1. O4VY (I41/amd, tetragonal): BEEF-vdW (remark: without LO-TO splitting) top zone-centre optical mode 869 cm⁻¹; vs measured: highest zone-centre phonon 890 cm⁻¹ (spontaneous Raman)
2. xenotime HoO4P: r²SCAN+rVV10 (remark: without LO-TO splitting) top zone-centre optical mode 1068 cm⁻¹; vs measured: highest zone-centre phonon 1055 cm⁻¹ (295 K, micro-Raman)
3. LaO4V (P21/c, monoclinic): revPBE (remark: without LO-TO splitting) top zone-centre optical mode 852 cm⁻¹; vs measured: highest zone-centre phonon 874.1 cm⁻¹ (monoclinic monazite, powder, 300 K, Raman spectroscopy)
4. cubic HgTe (F-43m, cubic): vdW-DF3-opt2 (remark: without LO-TO splitting) top zone-centre optical mode 104 cm⁻¹; vs measured: HgTe (zinc blende, F-43m): highest zone-centre phonon 116 cm⁻¹ (film, 1.5 K, resonant Raman scattering)
5. orthorhombic K3S4Sb: PET-OMAD, harmonic, on a structure that the potential relaxed and DFT didn't (remark: without LO-TO splitting) top zone-centre optical mode 368 cm⁻¹; vs measured: highest zone-centre phonon 390 cm⁻¹ (powder, Raman)
6. γ-CuI (F-43m): vdW-DF3-opt2 (remark: without LO-TO splitting) top zone-centre optical mode 133 cm⁻¹; vs measured: highest zone-centre phonon 133.3 cm⁻¹ (zinc blende (gamma), single crystal, 10 K, first-order Raman scattering)
7. rocksalt LaS: r²SCAN0 (remark: without LO-TO splitting) top zone-centre optical mode 267 cm⁻¹
8. kyawthuite (BiO4Sb): DFT (PBE) (remark: without LO-TO splitting) top zone-centre optical mode 712 cm⁻¹; vs measured: highest zone-centre phonon 783 cm⁻¹ (powder, Raman)
9. xenotime YPO4 (I41/amd): BLYP (remark: without LO-TO splitting) top zone-centre optical mode 987 cm⁻¹; vs measured: highest zone-centre phonon 1058 cm⁻¹ (Raman)
10. pretulite (O4PSc): PET-OMAD, harmonic, on a structure that the potential relaxed and DFT didn't (remark: without LO-TO splitting) top zone-centre optical mode 1054 cm⁻¹
11. BiITe (P3m1, trigonal): r²SCAN0 (remark: without LO-TO splitting) top zone-centre optical mode 157 cm⁻¹; vs measured: highest zone-centre phonon 150 cm⁻¹ (trigonal layered ambient-pressure phase, single crystal, polarised Raman spectroscopy)
12. chalcopyrite P2SnZn (I-42d, tetragonal): MS2 (remark: without LO-TO splitting) top zone-centre optical mode 354 cm⁻¹